Computed values

[GGA-PBE] monoclinic NiCoSi2(100) surface (P21), 8.8 Å thick layer: N(E) within ~0.2 eV of E_F = 0.564 states/eV per atom
[GGA-PBE] rocksalt CaSe(110) surface, 4.2 Å thick layer: surface energy σ = 0.6 J/m²
[PBE+D3(BJ)] SnGeSe4 (P-3m1), neutral Ge-on-Sn antisite, 36-atom cell, from the pure elements: formation energy = 0.7 eV
[PBE+D3(BJ)] monoclinic InAgCl4 (C2/m) (remark: doubtful): hole eff. mass (directional harmonic avg.) = 2.554 mₑ
[GGA-PBEsol] hexagonal PbZr3Hf2 (P-6m2), neutral native zirconium interstitial (Zr_i), 24 atoms per supercell, pure elements as reference: formation energy = 3.9 eV
[GGA-PBEsol] trigonal SnSi5C6 (P3m1), neutral tin vacancy (V_Sn), 48 atoms per supercell, pure elements as reference: formation energy = 4.0 eV
[GGA-PBE] orthorhombic NiMnCl4 (Cmmm), lithium at the nickel position (Li_Ni), 1 out of 4: cell parameter a = 8.247 angstrom, cell parameter along the b axis = 8.437 angstrom, unit-cell parameter c = 3.606 angstrom, doped-site bond distance d_avg, averaged over the 6 nearest neighbours = 2.540 angstrom, relative change in volume per atom = 0.815 %
[GGA-PBE] TiPtSi2 (Pmn21), (010) surface, 16.4 Å film (remark: doubtful: it includes the strain energy of another functional's geometry): surface energy σ = 1.6 J/m²
[r2SCAN+rVV10] orthorhombic PtMo(001) surface (Pmma), 9.8 Å thick layer (remark: doubtful: it includes the strain energy of another functional's geometry): surface energy σ = 2.7 J/m²
[GGA-PBEsol] CsCl-type RbBr(110) surface (Pm-3m), 8.6 Å thick layer: ionization energy = 5.2 eV
[GGA-PBEsol] tetragonal Zn5S2Se2Te (I-4m2), aluminum at the zinc position (Al_Zn) (next to 4 S), 10% Al doping: calculated maximum gap around the Fermi energy = 0.976 eV, calculated energy separation between the highest filled and lowest empty states = 0.000 eV
[PBE+D3(BJ)] trigonal HfTe2 (P-3m1), sheet, 4L: cleavage energy E_cl = 0.6 J/m²
[WC] trigonal Ge3Sn(11-20) surface (P3m1), 8.3 Å slab, dangling bonds saturated with H (remark: doubtful: it includes the strain energy of another functional's geometry): surface energy referenced to the bulk and molecular H2 = 0.242 J/m²
[r2SCAN+rVV10] alpha-quartz GeO2 (P3121), (0001) surface, 9.6 Å film: electron affinity χ = 4.8 eV
[PET-MAD-S 1.6 (machine-learned potential)] trigonal Al3Ni2Co(10-10) surface (P-3m1), 3.5 Å thick layer: surface energy σ = 2.4 J/m²
[PBE0@PBE] ZrHf3Se6S2, sheet: electron affinity χ = 4.4 eV
[PBE+D3(BJ)] monoclinic WTaS4 (Cm), sheet, 1L nanosheet: ΔE_f = -0.9 eV atom⁻¹
[GGA-PBE] cubic InPdLi2 (F-43m), neutral lithium vacancy (V_Li) (next to 4 In and 4 Li), 32 atoms per supercell, pure elements as reference: formation energy = 0.7 eV
[GGA-PBE] PtNi3Si4 (Pmc21), neutral Pt interstitial, 32-atom cell, from the pure elements: formation energy = 0.6 eV
[GGA-PBE] CdZnSeTe (R3m), (11-20) surface, 19.7 Å film: ionization energy = 5.4 eV
[GGA-PBE] tetragonal ZrHfGeSiO8 (I-4): energy relative to the composition-weighted average of Hf2GeSiO8 and Zr2GeSiO8 in their I-4 forms = 0.327 meV atom⁻¹
[GGA-PBEsol] monoclinic BiCdO2Br (P21/m): calculated bandgap energy = 2.5 eV; vs experiment: BiCdO2Br (alloy, I4/mmm): band gap = 2.76 eV (nanostructure, diffuse reflectance)
[r²SCAN] rhombohedral Zr2Hf2CN3 (R-3m), neutral nitrogen vacancy (V_N) (next to 6 Zr), supercell size: 32 atoms: mean outward relaxation of the nearest neighbours around the defect = 0.051 angstrom, max. displacement of host atoms = 0.052 angstrom
[GFN1-xTB (tight binding)] cubic AgCu3Br4 (P-43m): mean atomic volume = 26 Å³ per atom